Calculated properties

| crystal | symmetry | theory | V/N [A^3/atom] | expt. |
|---|---|---|---|---|
| LaBO3 | R-3c | r2SCAN+rVV10 | 13.9 | LaBO3 (Pnma): volume = 12.39 Å³/atom (296 K, diffraction) |